cubic tungstia, -0.75% biaxial strain in the (110) plane by DFT (PBE) (remark: without LO-TO splitting) → highest zone-center phonon frequency 597 cm-1
cubic HfMn (Pm-3m) by MACE-MPA-0 (machine-learned potential) (remark: without LO-TO splitting) → highest zone-center phonon frequency 168 cm-1
orthorhombic SrZrO3 (strontium zirconium trioxide) (Imma) by DFT (PBEsol) (remark: without LO-TO splitting) → highest zone-center phonon frequency 788 cm-1
rock-salt LaN (Fm-3m) by SevenNet-l3i5 (machine-learned potential) (remark: without LO-TO splitting) → highest zone-center phonon frequency 132 cm-1
orthorhombic SnO (tin(II) oxide) (Pmn21), -1% uniaxial strain along [001] by PET-OMat-S+D3(BJ) (machine-learned potential) (remark: without LO-TO splitting) → highest zone-center phonon frequency 463 cm-1
tetragonal MgCdZn6S8 (P-42m) by DFT (PBE) (remark: without LO-TO splitting) → highest zone-center phonon frequency 369 cm-1
orthorhombic WMo (Cmmm), -1% biaxial strain in the (010) plane by DFT (PBE) (remark: without LO-TO splitting) → highest zone-center phonon frequency 249 cm-1
Cd2SeTe (P3m1), -1.5% biaxial strain in the (11-20) plane by Stillinger-Weber (force field) (remark: without LO-TO splitting) → highest zone-center phonon frequency 246 cm-1
SrSi2 (P4132), -1.5% biaxial strain in the (111) plane by DFT (PBEsol) (remark: without LO-TO splitting) → highest zone-center phonon frequency 440 cm-1
Co4GeSi3 (Pmc21) by GFN1-xTB (tight binding) (remark: doubtful: it relaxed to a cell whose proportions differ from the given one's by over 8%; without LO-TO splitting) → highest zone-center phonon frequency 411 cm-1
LaYTi2O6 (P4/mmm) by MACE-MPA-0 (machine-learned potential) (remark: without LO-TO splitting) → highest zone-center phonon frequency 638 cm-1
Pb2ScVO6 (Amm2) by r2SCAN meta-GGA (remark: without LO-TO splitting) → highest zone-center phonon frequency 839 cm-1
rhombohedral GeSc2Se2Te2 (R-3m) by SevenNet-l3i5 (machine-learned potential) (remark: without LO-TO splitting) → highest zone-center phonon frequency 298 cm-1
wurtzite SiGe (P63mc) by revPBE (remark: without LO-TO splitting) → highest zone-center phonon frequency 398 cm-1; vs observed: Si0.5Ge0.5 (diamond-type random alloy, Fd-3m): highest zone-centre phonon 490 cm⁻¹ (film, 300 K, Raman scattering)
cubic Mg4PbSiO8 (F-43m) by optB88-vdW (remark: without LO-TO splitting) → highest zone-center phonon frequency 712 cm-1
AuAgIn3 (C2) by MACE-MPA-0 (machine-learned potential) (remark: without LO-TO splitting) → highest zone-center phonon frequency 141 cm-1
In2Ga4AlSb7 (Imm2) by PET-OMat-S+D3(BJ) (machine-learned potential) (remark: without LO-TO splitting) → highest zone-center phonon frequency 325 cm-1
wurtzite boron nitride, +2.4% biaxial strain in the (0001) plane by non-SCC DFTB (tight binding) (remark: without LO-TO splitting) → highest zone-center phonon frequency 929 cm-1; vs observed: unstrained BN (hexagonal, AA' stacking, P63/mmc): highest zone-centre phonon 1366 cm⁻¹ (Raman spectroscopy)
cubic Pb3SiO (Pm-3m) by SevenNet-l3i5 (machine-learned potential) (remark: without LO-TO splitting) → highest zone-center phonon frequency 74 cm-1
orthorhombic MgZn2HgSe4 (Pmm2), -0.5% biaxial strain in the (001) plane by DFT (PBE) (remark: without LO-TO splitting) → highest zone-center phonon frequency 295 cm-1
orthorhombic tridymite (silicon(IV) oxide) (C2221), -0.8% uniaxial strain along [100] by non-SCC DFTB (tight binding) (remark: without LO-TO splitting) → highest zone-center phonon frequency 1241 cm-1; vs observed: unstrained SiO2 (rutile (stishovite), P42/mnm): highest zone-centre phonon 967 cm⁻¹ (Raman scattering)
SrHfSi3O9 (P-6c2) by MACE-MPA-0 (machine-learned potential) (remark: without LO-TO splitting) → highest zone-center phonon frequency 1058 cm-1
rhombohedral PbMg3S4 (R3m) by PET-OMAD-S (machine-learned potential) (remark: without LO-TO splitting) → highest zone-center phonon frequency 367 cm-1
orthorhombic BeZnSeTe (Pmm2) by PBE+D3(BJ) (remark: without LO-TO splitting) → highest zone-center phonon frequency 417 cm-1
tetragonal Pb3TiO5 (I4/mcm) by MACE-MPA-0 (machine-learned potential) (remark: without LO-TO splitting) → highest zone-center phonon frequency 731 cm-1
L12 CuNi3, at 2 GPa by DFT (PBEsol) (remark: without LO-TO splitting) → highest zone-center phonon frequency 300 cm-1
cubic ThSn3 (Pm-3m), on the lattice of ThRh3 by r2SCAN meta-GGA (remark: without LO-TO splitting) → highest zone-center phonon frequency 290 cm-1
AlCl3 (aluminium trichloride), two-dimensional (2D) nanosheet, -2% biaxial strain in its plane by DFT (PBEsol) (remark: without LO-TO splitting) → highest zone-center phonon frequency 503 cm-1
hexagonal InGaSeTe (P-6m2), at 4 GPa by PBE+D3(BJ) (remark: without LO-TO splitting) → highest zone-center phonon frequency 294 cm-1
SnSe2 (stannic selenide), two-dimensional (2D) nanosheet by DFT (PBE) (remark: without LO-TO splitting) → highest zone-center phonon frequency 249 cm-1
cubic Zn2AlTaO6 (Fm-3m) by MACE-MPA-0 (machine-learned potential) (remark: without LO-TO splitting) → highest zone-center phonon frequency 912 cm-1
rhombohedral InGaSe2 (R3m) by PBE+D3(BJ) (remark: without LO-TO splitting) → highest zone-center phonon frequency 264 cm-1